First-principles data

* σ-Ta2Al (P42/mnm): B3LYP volume 17 Å^3/atom
* hcp Tb (P63/mmc): vdW-DF2 volume 34 Å^3/atom; vs experiment: volume = 32.13 Å³/atom (diffraction)
* full-Heusler Mn$_{2}$VAl: r²SCAN volume 14 Å^3/atom
* rutile SnO2 (P42/mnm): HSE volume 12 Å^3/atom; vs experiment: volume = 11.97 Å³/atom (diffraction)
* NiPS3 (C2/m): vdW-DF2 volume 21 Å^3/atom
* skutterudite CeRu4P12: HSE volume 15 Å^3/atom
* Co$_{2}$Si (dicobalt silicide) (Pnma): GGA-PBE volume 11 Å^3/atom; vs experiment: volume = 10.89 Å³/atom (diffraction)
* Cs2SnI6 (Fm-3m): vdW-DF-cx volume 43 Å^3/atom; vs experiment: volume = 43.67 Å³/atom (293 K, diffraction)
* CaZnOS (P63mc): vdW-DF3-opt2 volume 17 Å^3/atom
* orthorhombic gadolinium orthoferrite: HSEsol volume 11 Å^3/atom; vs experiment: volume = 11.50 Å³/atom (diffraction)
* NaCl-type tin(II) telluride: DFT-LDA volume 30 Å^3/atom; vs experiment: volume = 31.45 Å³/atom (diffraction)
* Tl$_{3}$AsSe$_{3}$ (thallium arsenic selenide) (R3m): DFT-LDA volume 26 Å^3/atom; vs experiment: volume = 28.50 Å³/atom (diffraction)
* K3Cu3Th2S7 (Cmcm): rev-vdW-DF2 volume 23 Å^3/atom; vs experiment: K3Cu3Th2S7 (Pbcn): volume = 23.32 Å³/atom (273 K, diffraction)
* AsSeI (P2$_{1}$/c): GGA-PBEsol volume 30 Å^3/atom; vs experiment: volume = 30.09 Å³/atom (diffraction)
* rock-salt thorium monocarbide (Fm$\bar{3}$m): GGA-PBE volume 19 Å^3/atom
* hexagonal PtSn: PET-OMATPES (a learned potential that was trained on r2SCAN), at its own relaxed structure and not DFT's volume 20 Å^3/atom; vs experiment: volume = 19.78 Å³/atom (diffraction)
* C15 GdAl$_{2}$: r2SCAN+D4 volume 20 Å^3/atom
* Ni2B (I4/mcm): rVV10 volume 9 Å^3/atom; vs experiment: volume = 8.82 Å³/atom (diffraction)
* Rb$_{4}$Ge(P$_{2}$S$_{6}$)$_{2}$ (C2/c): GGA-PBEsol volume 27 Å^3/atom; vs experiment: volume = 27.35 Å³/atom (293 K, diffraction)
* chalcopyrite ZnSnAs2 (I-42d): PBE+D3 volume 25 Å^3/atom; vs experiment: volume = 25.04 Å³/atom (diffraction)
* beta-uranium(VI) oxide: GGA-PBEsol volume 15 Å^3/atom; vs experiment: UO3 (Pm-3m): volume = 18.06 Å³/atom (diffraction)
* Cr$_{23}$C$_{6}$ (Fm$\bar{3}$m): optB86b-vdW volume 10 Å^3/atom; vs experiment: volume = 10.41 Å³/atom (diffraction)
* RbCaF3 (Pm-3m): AM05 volume 18 Å^3/atom; vs experiment: volume = 17.56 Å³/atom (diffraction)
* cubic barium tin oxide (Pm$\bar{3}$m): PBEsol, at 300 K with vibrations, on the crystal relaxed again in that volume 14 Å^3/atom; vs experiment: volume = 13.87 Å³/atom (diffraction)